## AgCuZnPbSe4 (space group I-4, no. 82)
r²SCAN results
volume per atom: 25.5 Å^3/atom

## platinum selenide (PtSe) (space group R3m, no. 160)
r2SCAN+SOC results
volume per atom: 19.3 Å^3/atom

## barium silver gallium germanide (BaAg2GaGe) (space group I-4m2, no. 119)
PBEsol results
volume per atom: 22.9 Å^3/atom

## ZrPtS2Te2 (space group P3m1, no. 156)
rev-vdW-DF2 results
volume per atom: 25.6 Å^3/atom

## LaRu2Si2N (space group I4/mmm), -1.5% uniaxial strain along [110]
HSE12s results
volume per atom: 15.6 Å^3/atom

## Sr2LaNbO6 (space group I4/m)
r2SCAN+D3(BJ) results
volume per atom: 15.1 Å^3/atom

## cesium thallium zirconium fluoride (CsTlZrF6) (space group P312, no. 149)
vdW-DF3-opt2 results
volume per atom: 22.8 Å^3/atom

## In4NAs3 (space group Pmm2, no. 25)
HSE06 results
volume per atom: 24.6 Å^3/atom

## intermetallic SrPdCd4 (space group F-43m, no. 216)
HISS+SOC results
volume per atom: 22.6 Å^3/atom

## Pd3CuAg2 (space group P-3m1)
PBEsol results
volume per atom: 14.8 Å^3/atom

## Ta2CrIr (space group P4/mmm), -1.2% biaxial strain in the (001) plane
LAK results
volume per atom: 15.7 Å^3/atom

## scandium zirconium nitride (ScZr2N3) (space group P-3m1, no. 164)
r²SCAN results
volume per atom: 11.8 Å^3/atom

## strontium ruthenium germanide (SrRu2Ge2) (space group I4/mmm, no. 139)
r2SCAN+D3(BJ) results
volume per atom: 18.9 Å^3/atom

## intermetallic SrNi2Al9 (space group P6/mmm, no. 191)
PBEsol results
volume per atom: 17.4 Å^3/atom

## Zr2MgAl (space group Pmmm)
r²SCAN results
volume per atom: 20.5 Å^3/atom

## lanthanum gallium nickel oxide (La2GaNiO6) (space group R-3, no. 148)
HISS results
volume per atom: 11.4 Å^3/atom

## SC16 GaAs (space group Pa-3)
bond-order (force field) results
volume per atom: 20.9 Å^3/atom
measured: GaAs (F-43m): volume = 22.59 Å³/atom (diffraction)

## barium strontium niobium oxide (Ba3SrNb2O9) (space group P-3m1, no. 164), -2.4% biaxial strain in the (0001) plane
PET-OMat-S+D3(BJ) (machine-learned potential) results
volume per atom: 15.7 Å^3/atom
measured: unstrained Ba3SrNb2O9 (P63/mmc): volume = 16.33 Å³/atom (diffraction)

## Pd3Cu2Ge (space group Cmmm)
r2SCAN+SOC results
volume per atom: 13.7 Å^3/atom

## AgInGeTe3S (space group P1)
PET-OMat-S (machine-learned potential) results
volume per atom: 33.0 Å^3/atom

## thallium gold iodide (TlAuI2) (space group C2/m, no. 12)
PBEsol results
volume per atom: 39.0 Å^3/atom

## rubidium gallium hydride (Rb3GaH6) (space group Fm-3m, no. 225)
r²SCAN results
volume per atom: 17.2 Å^3/atom

## Al4AsSb3 (space group I-42m, no. 121)
PET-OMat-S (machine-learned potential) results
volume per atom: 28.4 Å^3/atom

## lithium tantalum osmium germanide (LiTaOsGe) (space group F-43m, no. 216)
LDA results
volume per atom: 13.8 Å^3/atom

## BeCu2SnS4 (space group I-42m)
optB86b-vdW results
volume per atom: 18.4 Å^3/atom

## Cu3AsTe2Se2 (space group C2, no. 5)
MS1 results
volume per atom: 23.6 Å^3/atom

## hafnium sulfide (Hf2S) (space group P6_3/mmc, no. 194), -1.5% biaxial strain in the (0001) plane
rSCAN results
volume per atom: 18.9 Å^3/atom

## scandium indium aluminum nitride (ScIn2AlN4) (space group R-3m, no. 166), at 4 GPa
PBEsol results
volume per atom: 11.0 Å^3/atom

## indium tantalum fluoride (InTaF6) (space group Fm-3m, no. 225)
PBEsol results
volume per atom: 25.1 Å^3/atom

## NaLiCuPS4 (space group I-4, no. 82), +0.8% biaxial strain in the (001) plane
r2SCAN+D3(BJ) results
volume per atom: 19.1 Å^3/atom

## zirconium titanium nitride (ZrTi2N3) (space group P-6m2, no. 187)
PET-OMAD-S (machine-learned potential) results
volume per atom: 10.1 Å^3/atom

## tin titanium selenide (Sn2TiSe6) (space group C2/m, no. 12)
HSE06+D3(BJ) results
volume per atom: 23.8 Å^3/atom